Calculated properties

| compound | space group | system | method | remark | result | lab value |
|---|---|---|---|---|---|---|
| Ge2Sn3 | P4/mbm | -0.5% uniaxial strain along [110] | revTPSS | - | electronic DOS in a window of about ±0.2 eV centered on the Fermi energy 0.478 states/eV per atom | - |
| Al4As3P | Pmm2 | +2.25% biaxial strain in the (001) plane | DFT (r2SCAN) | - | mean atomic volume 22.7 Å³ per atom | - |
| BST50 (BaSrTi2O6) | R3m | - | HSE03 | - | theoretical band gap 3.30 eV | Ba0.5Sr0.5TiO3 (alloy, Pm-3m): optical gap 3.2 eV (film, spin-coated at 8000 rpm on Si, annealed at 850 C, Tauc plot from reflectance) |
| Al2B3GaN6 | P-6m2 | - | DFT (r2SCAN) | doubtful: it includes the strain energy of another functional's geometry | ΔEf -0.34 eV/atom | - |
| magnesium titanate (MgTiO3) | P4mm | at 10 GPa | GW (G0W0@PBE) | - | theoretical lowest direct bandgap 4.780 eV | MgTiO3 (R-3) at ambient pressure: band gap 3.7 eV (298 K) |
| MoSi2Ti | Pmm2 | - | MACE-MPA-0 (machine-learned potential) | doubtful: it relaxed to a cell whose proportions differ from the given one's by over 8% | mean atomic volume 14.3 Å³ per atom | - |
| MgTe | P63mc | - | WC | - | CBM effective mass 0.17 m_0 | - |
| CGe7 | P3m1 | - | DFT-PBEsol | - | mean atomic volume 20.1 Å³ per atom | - |
| Al2CoCu | R3m | - | MACE-MPA-0 (machine-learned potential) | - | ΔEf -0.02 eV/atom | - |
| HfSn3S7Se | P3m1 | at 4.5 GPa | PBE+D3(BJ) | - | lattice parameter a 3.610 angstrom; c-axis length 21.84 angstrom; ρ 5.646 g/cm³; ⟨dNN⟩ 2.556 angstrom | - |
| SSeW | - | atomically thin sheet, +3% biaxial strain in its plane | DFT-PBE | doubtful: it includes the strain energy of another functional's geometry | E_strain 1.144 meV atom⁻¹ | - |
| ScTi3N4 | Pm-3m | - | PET-OMAD-S (machine-learned potential) | - | mean atomic volume 9.7 Å³ per atom | - |
| MgO4Zn3 | P3m1 | - | HSE06@PBE | - | theoretical band gap 2.82 eV | MgO4Zn3 (alloy, P63mc): band gap 3.83 eV (film, optical absorption) |
| LaAsO4 | I41/amd | at 4 GPa | PET-OMat-S+D3(BJ) (machine-learned potential) | - | mean atomic volume 14.6 Å³ per atom | - |
| Mg2AgGe | F-43m | - | PET-OMat-S (machine-learned potential) | - | mean atomic volume 19.5 Å³ per atom | - |
| bismuth telluride (Bi2Te3) | R-3m | +1.6% biaxial strain in the (0001) plane, other dimensions held | DFT (LDA) | without LO-TO splitting | top zone-centre optical mode 136 cm-1 | unstrained Bi2Te3 (tetradymite, R-3m): highest zone-centre phonon 134 cm⁻¹ (Raman spectroscopy) |